We ran HISS on the (100) surface of orthorhombic Cd1 Hg4 S2 Se3 (space group Imm2) (4.3 Å thick film) and found that its calculated band gap is 2.26 eV.
When the (11-20) surface of rhombohedral C1 N3 Ti3 V1 (space group R3m) (4.4 Å thick film) is calculated with HSEsol, the calculated band gap is 0.00 eV.
In experiments on Li3 O4 V1 (Pmn21), the optical gap is 3.87 eV (single crystal, UV-visible transmission edge). When monoclinic Li3 O4 V1 (space group P2/c) is calculated with HSE06, the calculated band gap is 3.75 eV.
We ran optB86b-vdW on the (11-20) surface of Ga2Al2BAs5 (space group R3m) (7.8 Å film) and found that its calculated band gap is 0.95 eV.
When trigonal Ba1 O6 Pt1 Ru1 (space group P312) is calculated with PBEsol+DMFT, the calculated band gap is 0.00 eV.
As measured, bulk In0.8Ga0.2P (alloy, F-43m) has a band gap of 1.54 eV (single crystal, 300 K, direct, absorption). We ran HSE06 on the (100) surface of tetragonal ordered In0.8Ga0.2P (space group I-4) (9.1 Å thick film) and found that its calculated band gap is 1.66 eV.
We ran PBEsol on Ge3Sn3Si2 (space group Cm) (remark: doubtful: the gap is so narrow that the bands may be crossed or inverted) and found that its calculated band gap is 0.05 eV.
We ran EV93 on the (11-20) surface of trigonal Co1 Ni2 Si5 W1 (space group P3m1) (5.6 Å thick film) and found that its calculated band gap is 0.00 eV.
Measurements on GeAs2 (Pbam) find a band gap of 1.06 eV (orthorhombic GeAs2 type). We ran r2SCAN+D3(BJ)-ATM on GeAs2 (space group Pbam) and found that its calculated band gap is 0.96 eV.
We ran HSE06 on orthorhombic Au1 In2 La3 Mg1 Pt2 (space group Amm2) and found that its calculated band gap is 0.00 eV.
We ran HSE06 on the (100) surface of tetragonal Co3 Fe4 (space group I4/mmm) (4.2 Å thick film) and found that its calculated band gap is 0.00 eV.
We ran HSE06+D3(BJ) on an isolated sheet of monoclinic As1 P3 (space group Pm) (N = 2 layers) and found that its calculated band gap is 1.83 eV.